DFT results

Ga7PSb6 (space group P1), V_Ga[0] defect (site 6 of 7), 28-atom cell, μ_i = μ_i(pure element) by MACE-MPA-0 (machine-learned potential) -> formation energy 1.3 eV
Hg3Te2S (space group C2) by DFT (PBEsol) -> volume 28 Å³/atom
YSc3Ge8 (space group C222) by r2SCAN meta-GGA -> formation energy -0.4 eV/atom
SrWO4 (space group C2/c), Pt_W defect, 1 out of 4 by AM05 -> net spin moment of the cell 1.96 μB, largest spin moment on one atom 0.617 μB
WPd6Zn (space group P4/mmm) by r2SCAN+SOC -> density of states within about 0.4 eV of the Fermi level 0.427 states/eV per atom
KCu2NbSe4 (space group Pm), Cd substituting for Cu (site 2 of 2), 1 in 8 by r2SCAN meta-GGA -> substitution energy 1.0 eV
K3BiO4 (space group P-1), (010) surface, slab thickness = 12.3 Å by HSE06 hybrid DFT -> ionization energy 6.0 eV
HfTi2SiO8 (space group Imm2), Si_Ti[0] defect (site 1 of 2), 48-atom cell, μ_i = μ_i(pure element) by PET-OMat-S (machine-learned potential) (remark: doubtful: the cell's symmetry or starting geometry may have kept it from a lower structure) -> formation energy 1.8 eV
Ta3W2N5 (space group P-6m2), V_Ta[0] defect (site 1 of 2), 40-atom cell, μ_i = μ_i(pure element) by HSE06 hybrid DFT (remark: doubtful: it includes the strain energy of another functional's geometry) -> formation energy 1.4 eV
IrRh4In5 (space group P4/mmm) by DFT (PBEsol) -> density of states within about 0.2 eV of the Fermi level 0.353 states/eV per atom, shear modulus (Hill average) 68.16 GPa, Young's modulus (Hill average) 181.5 GPa, elastic constant C11 269.2 GPa, elastic constant C12 112.7 GPa, elastic constant C13 160.0 GPa
AlPt13Pd2 (space group Amm2), intermediate pair by BEEF-vdW -> density of states within about 0.4 eV of the Fermi level 1.307 states/eV per atom
K2UO4 (space group I4/mmm) by DFT (PBEsol) -> volume 18 Å³/atom; vs experiment: volume 17.62 Å³/atom (diffraction)